DFT results

We ran r²SCAN on KNiAu<sub>3</sub>C<sub>6</sub>N<sub>6</sub> (P312) and found that its ρ is 4.55 g/cm3, its ΔE vs. competing phases is 228 meV per atom and its cohesive energy of the solid is 5.17 eV atom⁻¹.
We ran r²SCAN on K3AlO3 (C2/m) and found that its mean atomic volume is 17.2 Å³ per atom.
When Au2BrCl (C2/m) is calculated with HSE06, the calculated VBM–CBM gap is 2.47 eV.
We ran a test of r²SCAN's magnetic order (no splitting calculated) on MnCu<sub>3</sub>S<sub>4</sub> (P-43m) and found that its HSE06 mean altermagnetic band splitting is 0.000 eV.
When BeSrSi<sub>2</sub>N<sub>4</sub> (P-62c) is calculated with PBE, the ρ is 3.53 g/cm3, the ΔE vs. competing phases is -50 meV per atom and the cohesive energy of the solid is 5.67 eV atom⁻¹.
When the CoRe<sub>4</sub>B(211) surface (I422) (spin polarisation off) is calculated with r²SCAN, the surface energy per unit area is 3.10 J/m^2.
We ran HSE06 on AlBSO<sub>6</sub> (P1) and found that its calculated VBM–CBM gap is 7.48 eV.
We ran r²SCAN on Cu<sub>2</sub>YSr<sub>2</sub>TlO<sub>7</sub> (P4/mmm) and found that its ρ is 6.82 g/cm3, its ΔE vs. competing phases is -4 meV per atom and its cohesive energy of the solid is 4.99 eV atom⁻¹.
We ran r²SCAN on EuTiO3 (I4/mcm) and found that its magnetic moment per atom is 0.00 μB per atom. In the lab, it shows a saturation moment per atom of 1.346 μB (perovskite, slightly tetragonal at low temperature, powder, SQUID magnetometry).
When SrHfO3 (Pnma) is calculated with r²SCAN, of the electrons alone, at long wavelengths, the n is 2.020 and the optical anisotropy Δn is 0.009.
We ran r²SCAN on CsLiMoP2 (I-4m2) and found that its maximum local moment m<sub>max</sub> is 0.58 μ_B, its saturation magnetization is 0.00 T, its spin polarization ratio at the Fermi energy (absolute value) is 0.0 % and its min(E<sub>non</sub>-FM) − E<sub>FM</sub> is -9 meV per magnetic atom.
We ran r²SCAN on ScCN<sub>2</sub>Cl (Cmmm) and found that its ΔH<sub>f</sub> is -1.24 eV atom⁻¹.
When Sc<sub>2</sub>AsSe (P4/mmm) is calculated with r²SCAN, the calculated VBM–CBM gap is 0.00 eV.
We ran r²SCAN on MoVTiScC<sub>4</sub> (P3m1) and found that its ρ is 5.81 g/cm3, its cohesive energy of the solid is 6.75 eV atom⁻¹ and its total DOS at the Fermi energy is 0.38 per eV per atom.
We ran r²SCAN on CsMn4AsN2 (P4/mmm) and found that its mean atomic volume is 17.4 Å³ per atom.
We ran r²SCAN on ideal beta-cristobalite BeF<sub>2</sub> and found that its ρ is 1.73 g/cm3, its ΔE vs. competing phases is 22 meV per atom and its cohesive energy of the solid is 5.33 eV atom⁻¹. When BeF2 (Fd-3m) is measured, the cohesive energy is 359.4 kcal/mol (β-cristobalite). When BeF2 (amorphous) is measured, the density is 1.986 g/cm³ (298 K).
We ran r²SCAN+U on NbCo<sub>3</sub>O<sub>6</sub> (R3) and found that its calculated smallest direct gap is 2.35 eV.
When antifluorite K2ReBr6 (Fm-3m) is calculated with r²SCAN, the calculated smallest direct gap is 1.88 eV.
When VO<sub>5</sub>As (P4/n) (metal: Li, role: cathode) is calculated with r²SCAN, the average potential for lithium uptake down to 1.5 V is 3.08 V, the specific capacity Q for Li at potentials ≥ 1.5 V is 488 mAh/g and the volumetric change when discharged against lithium to a 1.5 V cut-off is 46 %.
We ran r²SCAN on DyRhBi (Pnma) (remark: 4f moments left out) and found that its magnetic moment per atom is 0.00 μB per atom.
We ran HSE06 on Ba2TiPoO6 (R3) and found that its ΔH<sub>f</sub> is -2.46 eV atom⁻¹.
We ran r²SCAN+rVV10 on Zn<sub>5</sub>ClO<sub>31</sub>N<sub>9</sub> (P1) and found that its compression modulus is 25 GPa.
When rutile FeF2 (P42/mnm) is calculated with r²SCAN+U fit to orders, Monte Carlo, the T_N (fit to magnetic configurations) is 58 K. Experiment gives it a Néel temperature of 78.3 K (heat capacity).
When Al<sub>3</sub>PSe<sub>3</sub> (Pmm2) is calculated with r²SCAN, the mean atomic volume is 23.7 Å³ per atom.
We ran r²SCAN on HfMnCo2H (Immm) and found that its maximum local moment m<sub>max</sub> is 3.48 μ_B, its saturation magnetization is 1.20 T, its spin polarization ratio at the Fermi energy (absolute value) is 83 % and its min(E<sub>non</sub>-FM) − E<sub>FM</sub> is 88 meV per magnetic atom.
We ran PBE on Hf<sub>3</sub>Si<sub>2</sub> (P4/mbm) and found that its ρ is 10.84 g/cm3, its ΔE vs. competing phases is -22 meV per atom, its cohesive energy of the solid is 6.47 eV atom⁻¹ and its total DOS at the Fermi energy is 0.72 per eV per atom. When it is measured, the density is 10.92 g/cm³ (U3Si2 type).
We ran r²SCAN+U+rVV10 on Mn<sub>7</sub>F<sub>18</sub> (R-3) (remark: the magnetic order is undecided) and found that its magnetic moment per atom is 0.84 μB per atom.
When Li2ZnAl2S5 (P21) is calculated with r²SCANh, the ΔH<sub>f</sub> is -1.41 eV atom⁻¹.
We ran r²SCAN+U+rVV10 on Co(OH)3 (P1) and found that its calculated VBM–CBM gap is 3.15 eV.
When CePd3Al6 (P6/mmm) is calculated with PBE, the ΔH<sub>f</sub> is -0.58 eV atom⁻¹.
When CoIBr (Pna2<sub>1</sub>) is calculated with r²SCAN, the mean atomic volume is 34.3 Å³ per atom.
We ran r²SCAN+rVV10 on ReCu<sub>2</sub>Cl<sub>6</sub> (R-3) and found that its ΔH<sub>f</sub> is -0.80 eV atom⁻¹.